Simulation summary

With DFT (LDA), we obtain for ordered In0.5Ga0.5S0.5Se0.5 (space group No. 156) (remark: doubtful: it includes the strain energy of another functional's geometry) a formation energy of -0.55 eV/atom.

With AM05, we obtain for ordered W0.5Mo0.5N (space group No. 194) a formation energy of -0.69 eV/atom.

With optB88-vdW, we obtain for ordered WNbS1.5Se2.5 (space group No. 6) (remark: doubtful: it includes the strain energy of another functional's geometry) a formation energy of -0.84 eV/atom.

Calculations on η-AuSn4 (space group No. 68) with revPBE (remark: doubtful: it includes the strain energy of another functional's geometry) yield a formation energy of -0.05 eV/atom. Experimentally, AuSn4 (Aea2) has a formation enthalpy of -39.5 kJ/mol (solution calorimetry).

With DFT-PBE, we obtain for Cd2BiBr (space group No. 187) a formation energy of -0.17 eV/atom.

With DFT-PBEsol, we obtain for Ru3Zr2N5 (space group No. 166) (remark: doubtful: it includes the strain energy of another functional's geometry) a formation energy of -0.57 eV/atom.

With PBE+U, we obtain for NaMn3F7 (space group No. 74) a formation energy of -2.92 eV/atom.

Calculations on YAlPAs (space group Pmm2) with PET-OMat-S (machine-learned potential) yield a formation energy of -0.69 eV/atom.

With PBE+U, we obtain for Cs3V2F9 (space group No. 194) a formation energy of -3.20 eV/atom.

With PBE+D3(BJ), we obtain for ordered WS0.5Se1.5 (space group No. 164) a formation energy of -0.64 eV/atom.

Calculations on CuAlSiSe4 (space group No. 82) with DFT-PBE yield a formation energy of -0.54 eV/atom.

With DFT-PBEsol, we obtain for Re2CuGa (space group No. 123) a formation energy of 0.44 eV/atom.